Simulation summary

SiSn in #194 was studied in GFN1-xTB (tight binding) (remark: doubtful: it relaxed to a cell whose proportions differ from the given one's by over 8%), where its shear modulus (VRH average) equals 23.92 GPa, its isotropic Young's modulus in the Voigt–Reuss–Hill (VRH) scheme equals 64.74 GPa, its elastic modulus C11 equals 85.34 GPa, its elastic modulus C12 equals 84.21 GPa, its elastic modulus C13 equals 119.7 GPa and its elastic modulus C33 equals 179.6 GPa.
Within HSE06@PBE, YNbO4 in P2/c (started as Pc) is found to have a theoretical smallest direct gap of 5.774 eV. Experimentally, YNbO4 (C2/c) has a band gap of 4.4 eV (transmittance).
Within PET-OMAD-S+D3(BJ) (machine-learned potential), TiSnS₃Se in #156 is found to have an elastic modulus C44 of 18.54 GPa.
Mg₂NiOF₄ in #36 was studied in r²SCAN, where its magnetization M equals 0.25 Bohr magnetons per atom.
MnPS₃ in #12 ((001) in-plane biaxial strain of +2%, no out-of-plane cell relaxation) was studied in r²SCAN, where its max. atomic spin moment m_s equals 4.282 μB. When unstrained MnPS3 (C2/m) is measured, the ordered moment is 4.43 μB (for Mn, by neutron diffraction).
In₃GaN₄ in #6 was studied in PET-OMat-S (machine-learned potential), where its θ_D from the mean sound velocity equals 419.0 K.
GeHf₅N₈ in #6 was studied in PET-MAD-S 1.6 (machine-learned potential), where its shear modulus (VRH average) equals 39.41 GPa, its isotropic Young's modulus in the Voigt–Reuss–Hill (VRH) scheme equals 106.4 GPa, its Poisson's ratio (Voigt–Reuss–Hill average) equals 0.350, its polycrystalline longitudinal sound velocity equals 4.510 km/s, its shear sound speed (polycrystalline) equals 2.167 km/s and its θ_D from the mean sound velocity equals 292.7 K.
galena (PbS) in Fm-3m was studied in PET-OMat-S (machine-learned potential) (remark: without LO-TO splitting), where its ω_max(Γ) equals 42 1/cm. As measured, it has a highest zone-centre phonon of 65.04 cm⁻¹ (300 K, zone-centre TO phonon).
Ti₂NbN₃ in #47 was studied in TPSS (remark: doubtful: it includes the strain energy of another functional's geometry), where its formation enthalpy equals -1.50 eV/atom.
ZnGeO₂ in #99 (under an applied pressure of 1 GPa) was studied in r2SCAN+rVV10 (remark: doubtful), where its effective mass of electrons equals 0.56 m0.
Within GGA-PBEsol, CoNi₇Al₈ in #47 (biaxial ε_∥ = -1%, (001) plane) is found to have a magnetization M of 0.03 Bohr magnetons per atom.
Within GGA-PBE, YSn₂TaO₆ in #123 (under an applied pressure of 12 GPa) is found to have a theoretical smallest direct gap of 1.436 eV.
SrN₂ in #139 was studied in r²SCAN, where its lowest zone-centre optic mode frequency (negative when imaginary) equals 247.7 1/cm.
B33 CuZr was studied in LDA, where its formation enthalpy equals -0.16 eV/atom.
Within GGA-PBEsol, NiSn in #62 (-1.5% uniaxial strain parallel to [001]) is found to have a V/N of 16.1 A^3/atom. When unstrained NiSn (P63/mmc) is measured, the volume is 18.18 Å³/atom (diffraction).
Within PW91, TiNbCo₄Al₂ in #115 (remark: doubtful: the average over energy may be far from the value at the Fermi level itself, and can even change the other way) is found to have an electronic DOS in a window of about ±0.2 eV centered on the Fermi energy of 0.915 states/eV per atom.
Within PET-OMat-S (machine-learned potential), VAlCSi in #160 is found to have a formation enthalpy of -0.18 eV/atom.
Sn5Si7 in Cm was studied in HSE06@PBE, where its theoretical smallest direct gap equals 0.840 eV.
Ti2TaPd3Si3 in Amm2 was studied in r²SCAN, where its a equals 3.748 angstrom, its b equals 11.08 angstrom, its cell length c equals 6.440 angstrom, its density equals 8.448 g/cm3, its average nearest-neighbour interatomic distance equals 2.499 angstrom and its minimum distance from Ta to its nearest neighbors equals 2.641 angstrom.
Within GGA-PBEsol, WTiC in #33 (remark: doubtful: it includes the strain energy of another functional's geometry) is found to have a formation enthalpy of -0.52 eV/atom.
Na₂SrGeS₄ in #121 (+1.5% uniaxial strain parallel to [001]) was studied in MACE-MPA-0 (machine-learned potential), where its V/N equals 24.6 A^3/atom. When unstrained Na2SrGeS4 (R3c) is measured, the volume is 23.15 Å³/atom (296 K, diffraction).
Within r2SCAN+rVV10, BN in #42 is found to have a theoretical energy gap of 3.86 eV. Experiment gives BN (hexagonal, P63/mmc) a band gap of 5.8 eV (direct).
Within optB88-vdW, ZrMoN₂ in #51 is found to have an electronic DOS in a window of about ±0.4 eV centered on the Fermi energy of 0.342 states/eV per atom.
CoPdSbAs in Pmm2 was studied in SevenNet-l3i5 (machine-learned potential), where its lowest zone-centre optic mode frequency (negative when imaginary) equals -33.58 1/cm.